First-principles data

compound & space group & case & functional & volume [Å³ per atom] & observed \\
\hline
Cr1 H4 O6 Ta1 & P1 & - & r2SCAN & 9.0 & - \\
B2 Mo1 Nb1 & Amm2 & - & r2SCAN & 10.8 & - \\
Mn2 Na1 O3 & C2/m & - & r2SCAN & 10.5 & - \\
HfZrS4 & P2/m & - & r2SCAN+rVV10 & 22.6 & - \\
Al3 Ir1 Pt2 Th3 & P$\bar{6}$2m & - & r2SCAN & 21.2 & - \\
Lu2SbSe3I3 & Cm & - & rev-vdW-DF2 & 33.9 & - \\
double perovskite La$_{2}$MgHfO$_{6}$ & - & - & r2SCAN & 13.2 & - \\
B2 Ir2 Ta1 & Cc & - & PBE & 11.7 & - \\
CoI$_{2}$ (cobalt iodide) & Pnnm & - & r2SCAN+U+rVV10 & 30.4 & - \\
LiTiVO4 & C2/m & - & r2SCAN+U & 10.9 & - \\
Ba2 Co2 O5 & Pba2 & - & r2SCAN+U & 16.1 & - \\
Co1 F5 Rb1 & P4/m & - & r2SCAN+U & 16.1 & - \\
ordered Zr$_{0.5}$Ti$_{0.5}$Co & Fm$\bar{3}$m & without spin polarization & r2SCAN & 14.3 & - \\
Cu4 La1 Zn1 & P$\bar{6}$m2 & - & r2SCAN & 16.0 & - \\
Ti(SeO3)2 & P-3 & - & r2SCAN+rVV10 & 13.9 & Ti(SeO3)2 (P21/c): volume = 13.75 Å³/atom (diffraction) \\
orthorhombic LaYO3 & Pnma & - & r2SCAN & 15.3 & - \\
Mg1 Ni1 S2 & R$\bar{3}$m & - & r2SCAN+rVV10 & 15.8 & - \\
AgPO$_{3}$ (silver metaphosphate) & R3 & - & PBE & 44.7 & AgPO3 (P21/c): volume = 13.11 Å³/atom (diffraction) \\
Li2 O2 Pd1 & Immm & - & r2SCAN & 10.3 & volume = 10.41 Å³/atom (diffraction) \\
B3 Cr1 Ta1 & Cmcm & - & PBEsol & 8.8 & - \\
Lu1 Na1 O2 & R$\bar{3}$m & - & r2SCAN & 13.1 & - \\
Np3Ir3Ga8 & C2/m & - & r2SCAN & 18.2 & - \\
Cr2 F15 Fe3 & C2/c & - & r2SCAN+U & 12.3 & - \\
Cd1 Mg5 S6 & R3 & - & r2SCANh & 23.0 & - \\